Computed values

1. Zr (space group R-3m, #166): r²SCAN average volume per atom 23.6 Å3/atom [experiment: Zr (Im-3m): volume = 23.72 Å³/atom (diffraction)]
2. Sc4MgRu6As6 (space group Im-3m, #229): r²SCAN average volume per atom 16.3 Å3/atom
3. Ta36HgSi17C18 (space group P-6m2, #187): r²SCAN average volume per atom 13.8 Å3/atom
4. LiGaS2 (space group I-42d, #122): r²SCAN average volume per atom 20.0 Å3/atom [experiment: LiGaS2 (Pna21): volume = 20.01 Å³/atom (diffraction)]